Simulation summary

When a fluorite-type lutetium dihydride(111) slab (t_film = 11.6 Å) is calculated with PBE+D3, the mean density of states in a window of roughly ±0.2 eV centred on EF is 0.206 states/eV per atom.

When orthorhombic IrS₄Ta (space group #31) is calculated with PET-OMat-S+D3(BJ) (machine-learned potential), the bulk modulus B is 53 GPa.

We ran GGA-PBEsol on monoclinic PdPtSi₂ (space group #11) and found that its lattice parameter along the a axis is 5.543 Å, its cell parameter along the b axis is 3.555 Å, its c-axis lattice parameter is 5.978 Å and its β (conventional cell) is 90.12 degrees.

We ran GGA-PBE on a neutral O vacancy (next to 2 Ge) in monoclinic GeN₂OSi (space group #8) (30-atom cell, chemical potentials of the pure elements) and found that its E_form is 2.99 eV.

We ran PBE+U on W-site vanadium in tetragonal MoO₆W (space group #103) (1 of 4 replaced) (remark: doubtful: the moment doesn't fit the electron count, so bands are partly filled on this k-mesh) and found that its net magnetic moment of the simulation cell (spin only) is 0.643 μB and its largest single-site spin moment (m_max) is 0.105 μB.

When rhombohedral AgGdS₂ (space group #160) is calculated with MACE-MPA-0 (machine-learned potential) (remark: without LO-TO splitting), the ω_max(Γ) is 276 cm^-1.

We ran HSE06@PBE on the (11-20) surface of Ga2AlPAs2 (space group P3m1) (8.0 Å film) and found that its calculated smallest valence-to-conduction band gap at the same k-point is 2.205 eV.

We ran r2SCAN0 on the (010) surface of CoP2 (space group P21/c) (11.1 Å film) (remark: doubtful: the step to a band edge, which was taken from another method's bands, may not hold here) and found that its CBM depth below vacuum is 4.80 eV.

When a neutral Ge vacancy (site 2 of 3) in trigonal Ge₃Si₄Sn (space group #156) (32-atom cell, chemical potentials of the pure elements) is calculated with GGA-PBE, the E_form is 2.30 eV.

We ran DFT-LDA on tetragonal AlCo₂Fe (space group #123) and found that its mean density of states in a window of roughly ±0.4 eV centred on EF is 0.680 states/eV per atom, its electron spin polarization in an energy window around EF is -17.04 % and its largest single-site spin moment (m_max) is 2.603 μB. In experiments on CoFe0.5Al0.5 (Pm-3m), the ordered moment is 2.68 μB (film, 10 nm, for Fe, 300 K, XMCD sum rules).

When Fe-site Cr (next to 4 Fe and 8 Ni) in tetragonal Fe₃MnNi₄ (space group #139) (8.33% Cr doping) is calculated with GGA-PBE (remark: doubtful), the lattice parameter along the a axis is 5.041 Å, the c-axis lattice parameter is 7.173 Å, the mean dopant–neighbour distance over the 12 closest atoms is 2.518 Å and the relative change in volume per atom is -0.792 %.

When a neutral S vacancy (site 3 of 4) in orthorhombic MoS₈W₃ (space group #44) (24-atom supercell) is calculated with PBE+D3(BJ), the mean outward relaxation of the nearest neighbours around the defect is -0.031 Å and the largest atomic shift in the host crystal is 0.041 Å.

When an orthorhombic Cd₂HgSSe₂(100) slab (space group #44) (t_film = 8.5 Å) is calculated with PBE+D3, the valence band maximum below the vacuum level is 5.66 eV.

When rhombohedral Cd₂GeO₆Sn (space group #146) is calculated with WC, the calculated widest DOS gap near the Fermi level EF is 0.915 eV and the calculated ε(lowest unoccupied) − ε(highest occupied) is 0.915 eV.

When a (100)-oriented film of Si₂TiZr (thickness: approx. 8 Å, indexing: ordered cell) is calculated with WC, the mean density of states in a window of roughly ±0.2 eV centred on EF is 0.596 states/eV per atom.

We ran PBE+D3(BJ) on hexagonal Ga₂SSe (space group #187) and found that its Voigt–Reuss–Hill shear modulus is 21.00 GPa, its Hill Young's modulus EH is 52.05 GPa, its elastic tensor component C11 is 101.3 GPa, its elastic tensor component C12 is 28.02 GPa, its elastic tensor component C13 is 11.50 GPa and its elastic tensor component C33 is 36.88 GPa.

When the (10-10) surface of BaTaS3 (space group P63/mmc) (5.9 Å film) is calculated with GGA-PBEsol (remark: doubtful), the mean density of states in a window of roughly ±0.2 eV centred on EF is 0.338 states/eV per atom.

When a rutile-type ruthenium dioxide(001) slab (t_film = 4.6 Å) is calculated with vdW-DF-C09, the E_vac − EF is 4.40 eV. In experiments on RuO2 (P42/mnm), the work function is 5 eV (approximate, electrode).

When TiAl4 (space group C2/m) is calculated with LAK, the calculated VBM–CBM gap is 0.00 eV.

When a tetragonal BNbO₄(110) slab (space group #141) (t_film = 6.5 Å) is calculated with SevenNet-l3i5 (machine-learned potential), the surface energy per unit area is 1.33 J m-2.

We ran r2SCAN+rVV10 on a neutral In-on-Al antisite defect in rhombohedral AlCdInO₄ (space group #160) (28-atom cell, chemical potentials of the pure elements) (remark: doubtful: it includes the strain energy of another functional's geometry) and found that its E_form is 3.76 eV.

We ran DFT-LDA on a 2D slab of 3R-molybdenum diselenide (2-layer) and found that its average electron effective mass is 0.68 m_0.

We ran SevenNet-l3i5 (machine-learned potential) on zircon-type ScPO4 (space group I41/amd) and found that its atomic volume is 10.8 Å³/atom. Experimentally, it has a volume of 10.43 Å³/atom (diffraction).

We ran DFT-LDA on a 2D slab of monoclinic AlSe₄V (space group #10) (2-layer) and found that its largest single-site spin moment (m_max) is 0.004 μB.